PBE run on MgZn2Te3(11-20) (P3m1), 6.7 Å thick film finished: surface formation energy = 0.27 J/m^2
PBEsol run on AgI (Fm-3m), S substituting for I, 25% S finished: computed energy gap between occupied and unoccupied states = 0.000 eV
LDA run on Li4Ti2SiGeO10 (P-4m2) (remark: doubtful: it includes the strain energy of another functional's geometry) finished: enthalpy of mixing ΔH_mix from the P4/nmm end members Li2TiGeO5 and Li2TiSiO5 = 2.055 meV/atom
LDA run on PdPt3(111) (Pm-3m), 6.9 Å thick film (remark: doubtful) finished: DOS within ~0.2 eV of E_F = 2.214 states/eV per atom
PBE+D3(BJ) run on Sb2Se3 (antimony selenide) (Pnma), isolated sheet, 1L (remark: doubtful) finished: average electron effective mass = 0.14 m_e
PBEsol run on Ga4Al3As6Sb (I-4m2) finished: formation energy from the elements = -0.30 eV per atom
PBE run on GaAlN2 (Cm) finished: computed lowest direct bandgap = 2.767 eV
HSE06@PBE run on ordered ZnSe0.5Te0.5 (P-4m2) finished: computed band gap = 1.89 eV [experimental value: ZnSe0.5Te0.5 (alloy, F-43m): band gap 2.12 eV]
r2SCAN run on L10 NiMn (P4/mmm) finished: DOS within ~0.4 eV of E_F = 0.411 states/eV per atom, degree of spin polarisation around E_F = -26.93 %, largest local spin magnetic moment μ_spin = 3.819 Bohr magnetons
PBE run on Mo2CoS4(100) (C2/m), 11.3 Å thick film finished: average nearest-neighbor distance = 2.280 Å, slab thickness between the outermost nuclei = 10.29 Å, smallest interatomic separation = 2.201 Å
PW91 run on delta′-dititanium nitride(100), 10.3 Å thick film (remark: doubtful: it includes the strain energy of another functional's geometry) finished: surface formation energy = 1.97 J/m^2
PET-OMat-S (machine-learned potential) run on trigonal tellurium(0001), 7.9 Å thick film finished: surface formation energy = 0.43 J/m^2
PET-MAD-S 1.6 (machine-learned potential) run on CaHF (F-43m), (110) surface, 9.5 Å film finished: surface formation energy = 0.69 J/m^2
HSE06 run on Ge2SeTe (Cm), (010) surface, 6.1 Å film finished: computed lowest direct bandgap = 1.336 eV
PBEsol run on CaCu5-type lanthanum pentanickel finished: cell length a = 4.921 Å, lattice parameter c = 3.923 Å, mass per unit volume = 8.725 g/cc, average nearest-neighbor distance = 2.492 Å, mean bond length at the Ni site for 6-fold coordination = 2.430 Å [experimental value: a = 5.013, c = 3.987 Å (diffraction), density 8.3 g/cm³ (CaCu5 type, X-ray density from lattice constants)]
PBEsol run on MnP-type platinum silicide(001), 8.9 Å thick film finished: work function Φ = 4.83 eV [experimental value: PtSi (Pnma): work function 5.4 eV (300 K)]